Calculated properties

DFT (PBE) predicts that gadolinium scandium oxide (GdScO<sub>3</sub>) [P3m1] (on the lattice of LaScO3) has a largest single-site spin moment (m<sub>max</sub>) of 6.764 Bohr magnetons.
DFT (PBE) predicts that B2 Ni13 Y3 [P6/mmm] has a largest single-site spin moment (m<sub>max</sub>) of 0.330 Bohr magnetons.
PBE+U gives Ca2 F1 Fe1 O3 [P4/nmm] a largest single-site spin moment (m<sub>max</sub>) of 4.170 Bohr magnetons.
r2SCAN meta-GGA gives Ca1 Cs1 Mn1 O3 [Cmce] a largest single-site spin moment (m<sub>max</sub>) of 3.640 Bohr magnetons.
optB86b-vdW+U predicts that zinc chromite (ZnCr<sub>2</sub>O<sub>4</sub>) [Fd-3m] (+1.2% biaxial strain in the (001) plane) (remark: not the ground state) has a largest single-site spin moment (m<sub>max</sub>) of 2.935 Bohr magnetons.
PBE+U gives VBr2 [P-3m1] (on the lattice of VI2) a largest single-site spin moment (m<sub>max</sub>) of 2.667 Bohr magnetons.
DFT (PBE) predicts that Co3 S2 Sn2 [R-3m] (+4.5% biaxial strain in the (10-10) plane, other dimensions held) has a largest single-site spin moment (m<sub>max</sub>) of 0.434 Bohr magnetons, an energy relative to the unstrained structure of 38.60 meV/atom and a mean in-plane normal stress in the tension-positive convention of 7.816 GPa. As measured, unstrained Co3 S2 Sn2 (rhombohedral shandite-type, kagome Co layers, R-3m) has an ordered moment of 0.32 μB (single crystal, for Co, 2 K, bulk magnetization).
PBE+U predicts that Al10 Cu2 Gd1 [Cmcm] has a largest single-site spin moment (m<sub>max</sub>) of 6.950 Bohr magnetons.
DFT (PBE) predicts that spinel MnIn<sub>2</sub>O<sub>4</sub> has a largest single-site spin moment (m<sub>max</sub>) of 3.991 Bohr magnetons.
DFT (PBEsol) predicts that Cu1 F4 Ga1 [Cmmm] (on the lattice of CuInF4) has a largest single-site spin moment (m<sub>max</sub>) of 0.100 Bohr magnetons.
DFT (PBEsol) gives Mn6 Sn6 Zr1 [P6/mmm] a largest single-site spin moment (m<sub>max</sub>) of 2.253 Bohr magnetons. Measurements on it find an ordered moment of 2.11 μB (for Mn, at 2 K, by neutron diffraction).
TPSS predicts that Al1 Fe1 O6 Y2 [Fm-3m] (on the lattice of La2FeAlO6) has a largest single-site spin moment (m<sub>max</sub>) of 4.031 Bohr magnetons.
DFT (PBE) gives a sheet of CrCl3 (+3% biaxial strain in its plane) a largest single-site spin moment (m<sub>max</sub>) of 3.166 Bohr magnetons, an energy relative to the unstrained structure of 10.50 meV/atom and an average in-plane stress (tensile positive) of 1.334 N/m.
r2SCAN meta-GGA gives Cr2 O9 Sr1 Ti2 [Pmmn] a largest single-site spin moment (m<sub>max</sub>) of 2.060 Bohr magnetons.
HSE03 predicts that S9 Se1 Sn4 V1 [P3m1] has a largest single-site spin moment (m<sub>max</sub>) of 1.696 Bohr magnetons.
r2SCAN meta-GGA gives Ca4 Fe6 O13 [Fmm2] a largest single-site spin moment (m<sub>max</sub>) of 3.970 Bohr magnetons.
HSE06 hybrid DFT gives a two-dimensional crystal of Br3 Cl3 Ti2 a largest single-site spin moment (m<sub>max</sub>) of 0.833 Bohr magnetons.
DFT (PBEsol) gives Mn2SeTe [P2/m] a largest single-site spin moment (m<sub>max</sub>) of 4.243 Bohr magnetons.
DFT (PBE) gives orthorhombic PVO<sub>4</sub> [Cmcm] (-1.2% uniaxial strain along [100]) (remark: not the ground state) a largest single-site spin moment (m<sub>max</sub>) of 1.505 Bohr magnetons, an energy relative to the unstrained structure of 1.078 meV/atom and a tension-positive uniaxial stress of -2.597 GPa. In experiments on PVO4 (Cmcm), the ordered moment is 0.8 μB (for V, at 2 K, by neutron diffraction, on a powder).
DFT (PBE) gives PbMn5SeTe5 [P3m1] (on the lattice of PbMg5SeTe5) a largest single-site spin moment (m<sub>max</sub>) of 4.376 Bohr magnetons.
r2SCAN meta-GGA gives HgInNiO4 [Imma] a largest single-site spin moment (m<sub>max</sub>) of 1.040 Bohr magnetons.
DFT (PBE) predicts that Cd1 Mn4 O8 [C2/m] has a largest single-site spin moment (m<sub>max</sub>) of 3.663 Bohr magnetons.
LAK predicts that CuCrS2 [R3m] (+1% biaxial strain in the (0001) plane) has a largest single-site spin moment (m<sub>max</sub>) of 3.052 Bohr magnetons. Experiment gives unstrained CuCrS2 (R3m) an ordered moment of 2.37 μB (for Cr, by neutron diffraction).
DFT (PBE) predicts that Cr8 Ge2 Pd1 Sb4 [I-42m] has a largest single-site spin moment (m<sub>max</sub>) of 1.530 Bohr magnetons.
DFT (PBEsol) predicts that O3-NaCrO2 [R-3m] (-3% uniaxial strain along [1-100]) (remark: not the ground state) has a largest single-site spin moment (m<sub>max</sub>) of 2.817 Bohr magnetons, an energy relative to the unstrained structure of 7.929 meV/atom and a tension-positive uniaxial stress of -8.140 GPa.
DFT-LDA gives Mn2 P2 S3 Se3 [Cm] (-0.5% biaxial strain in the (001) plane) a largest single-site spin moment (m<sub>max</sub>) of 4.406 Bohr magnetons, an energy relative to the unstrained structure of 0.413 meV/atom and a mean in-plane normal stress in the tension-positive convention of -0.677 GPa. Experiment gives unstrained MnPS1.5Se1.5 (alloy, layered rhombohedral, MnPSe3 type, R-3) an ordered moment of 4.37 μB (for Mn, 15 K, neutron magnetic PDF).
HSE06 hybrid DFT predicts that Cu1 Gd1 O4 Y1 [Cmcm] has a largest single-site spin moment (m<sub>max</sub>) of 6.854 Bohr magnetons.
DFT-LDA predicts that HCrO2 [I4/m] has a largest single-site spin moment (m<sub>max</sub>) of 2.707 Bohr magnetons and a ΔE relative to Cmcm of 96.78 meV/atom.
DFT (PBE) gives L12 CuNi<sub>3</sub> a largest single-site spin moment (m<sub>max</sub>) of 0.523 Bohr magnetons.
r2SCAN meta-GGA gives CdCoMnO4 [Pmmn] a largest single-site spin moment (m<sub>max</sub>) of 2.960 Bohr magnetons.
r²SCAN+rVV10 gives Mo1 Se1 Te3 V1 [P3m1] a largest single-site spin moment (m<sub>max</sub>) of 1.151 Bohr magnetons.
rSCAN gives Mo2F5 [C2/c] (on the lattice of Cr2F5) a largest single-site spin moment (m<sub>max</sub>) of 1.477 Bohr magnetons.